First-principles data

formula & space group & case & theory & remark & bulk modulus [GPa] & experiment \\
\hline
gallium monophosphide & - & - & PET-OMAD-S (machine-learned potential) & - & 78 & bulk modulus = 88 GPa (zincblende) \\
Fe$_{4}$CoPtNi$_{2}$ & P4mm, No. 99 & - & EAM (force field) & doubtful: it relaxed to a cell whose proportions differ from the given one's by over 8% & 173 & - \\
NbMoPt$_{6}$ & P$\bar{6}$m2, No. 187 & - & SevenNet-0 (machine-learned potential) & - & 241 & - \\
Fe$_{3}$PtCo$_{2}$ & P4/mmm, No. 123 & - & PET-OMat-S (machine-learned potential) & - & 189 & - \\
Ba$_{2}$TiPbO$_{6}$ & P4/mmm, No. 123 & - & GGA-PBE & - & 122 & - \\
zirconium(III) nitride & Fm$\bar{3}$m, No. 225 & lattice fixed to that of InN & PET-OMat-S (machine-learned potential) & - & 172 & unstrained ZrN (Fm-3m): bulk modulus = 248 GPa \\
Hg5Zn3S7Se & P3m1 & - & PET-OMat-S (machine-learned potential) & - & 52 & - \\
rock-salt InN & Fm-3m & at 3 GPa & r²SCAN & - & 201 & InN (Fm-3m) at ambient pressure: bulk modulus = 170 GPa \\
HfZr$_{3}$N$_{4}$ & Cmmm, No. 65 & - & PET-OMat-S (machine-learned potential) & - & 240 & - \\
TiMo & Cmmm, No. 65 & - & GGA-PBEsol & - & 190 & - \\
LaYTi2Se6 & Fm-3m & - & SevenNet-0 (machine-learned potential) & - & 48 & - \\
Pt$_{4}$SiGe$_{3}$ & Pm, No. 6 & - & MACE-MPA-0 (machine-learned potential) & - & 155 & - \\
AsBrZn2 & R3m & - & PET-OMat-S (machine-learned potential) & doubtful: it relaxed to a cell whose proportions differ from the given one's by over 8% & 24 & - \\
InAl$_{3}$P$_{2}$Sb$_{2}$ & Pm, No. 6 & - & MACE-MPA-0 (machine-learned potential) & - & 65 & - \\
ZrTi3Si4 & Pm & - & PET-OMAD-S (machine-learned potential) & - & 143 & - \\
Ni3SeO6 & R3 & - & SevenNet-0 (machine-learned potential) & not the ground state & 153 & - \\